Computed values

| Compound | Symmetry | measured | Theory | Electron-phonon resistivity at 300 K [μΩ cm] |
|---|---|---|---|---|
| Cu7Ge | Fm-3m | - | DFT-r2SCAN | 6.3 |
| iron carbide (Fe₃C) | P6₃22 | Fe3C (cementite, Pnma): resistivity = 140 μΩ cm (293 K) | DFT-PBEsol | 25.0 |
| Nd₄MgIr intermetallic | F4̄3m | - | DFT-r2SCAN | 190.0 |
| nickel copper antimonide NiCuSb₂ | P3̄m1 | - | DFT-r2SCAN | 9.2 |
| HfNiAu intermetallic | I4mm | - | DFT-r2SCAN | 14.0 |
| Sc2Ir5P2 | P4/mmm | - | PBEsol + spin-orbit coupling | 29.0 |
| Zr4InSnC2 | P-6m2 | - | DFT-r2SCAN | 21.0 |
| NiCuAuZn intermetallic | Pmmm | - | PBEsol + spin-orbit coupling | 6.1 |
| ScCu4Si2 | P42/mnm | - | DFT-r2SCAN | 25.0 |
| magnesium aluminum silicide MgAl₂Si₂ | P3̄m1 | - | DFT-r2SCAN | 72.0 |
| hafnium gallium germanide Hf₄GaGe | I422 | - | PBEsol + spin-orbit coupling | 33.0 |
| yttrium hafnium nitride Y₃HfN₄ | Cmmm | - | DFT-r2SCAN | 15.0 |
| D023-ZrGa3 | I4/mmm | - | DFT-r2SCAN | 13.0 |
| tin arsenide Sn₄As₃ | R3̄m | resistivity = 34 μΩ cm (single crystal, in the basal plane, 300 K, four-probe) | DFT-r2SCAN | 23.0 |
| Heusler Au₂InY | Fm3̄m | - | DFT-r2SCAN | 21.0 |
| La₂Cu₂In intermetallic | P4/mbm | - | DFT-r2SCAN | 78.0 |
| zirconium copper germanide ZrCuGe | Pnma | - | DFT-r2SCAN | 34.0 |
| hafnium dodecaboride (HfB₁₂) | Fm3̄m | - | DFT-r2SCAN | 29.0 |
| LaPtGa₆ intermetallic | P4/mmm | - | PBEsol + spin-orbit coupling | 25.0 |
| Ni₃Sn₄ intermetallic | C2/m | resistivity = 28.5 μΩ cm (polycrystal, 295 K, van der Pauw) | DFT-r2SCAN | 13.0 |
| Ca2Zn3Ga | Cm | - | DFT-r2SCAN | 24.0 |
| Cu₂PSe₄ | I4̄2m | - | DFT-r2SCAN | 110.0 |
| GeRh₂SiY | I4mm | - | DFT-r2SCAN | 23.0 |
| ScMnPt₆ intermetallic | P4/mmm | - | DFT-PBEsol | 15.0 |